{"formula": "Ga2InAl2P3As2(010) surface", "sg": "Cm", "case": "4.0 Å slab", "xc": "DFT (PBE)", "ionization potential [eV]": 5.57}
{"formula": "SnSi3", "sg": "R3m", "case": "Al substituting for Si (next to 4 Si), 1 in 21", "xc": "PET-OMat-S (machine-learned potential)", "substitution energy [eV]": -0.05}
{"formula": "tetragonal SiS2(110) surface", "case": "7.6 Å slab", "xc": "PET-OMat-S (machine-learned potential)", "surface energy [J/m²]": 0.55}
{"formula": "α-quartz GeO2", "xc": "DFT (PBEsol)", "volume [Å³ per atom]": 13.6, "experimental value": "volume = 13.53 Å³/atom (diffraction)"}
{"formula": "Pt3PdGeSi3", "sg": "Pm", "xc": "DFT (r2SCAN)", "remark": "doubtful: it includes the strain energy of another functional's geometry", "energy of formation [eV per atom]": -0.60}
{"formula": "buetschliite (CaK2C2O6)", "case": "Al-on-C substitution, Al doping level: 12.5%", "xc": "hybrid DFT (HSE06)", "calculated widest gap near the Fermi level [eV]": 5.128, "calculated gap between filled and empty levels [eV]": 0.468, "net spin moment of the cell [μB]": 0.997, "largest spin moment on one atom [μB]": 0.252}
{"formula": "Ga2ScN3 (gallium scandium nitride)", "sg": "P6_3mc", "case": "Cd-on-Ga substitution (site 1 of 2), Cd doping level: 25%", "xc": "revPBE", "remark": "doubtful: a missing or small moment may come from starting with too little spin, or none", "calculated widest gap near the Fermi level [eV]": 1.210}
{"formula": "GaAlN2 (gallium aluminum nitride)", "case": "(11-20)-oriented film, ≈8 Å thick, Ga → Sc substitution at the outermost Ga sites", "xc": "DFT (PBEsol)", "calculated smallest direct gap [eV]": 2.282}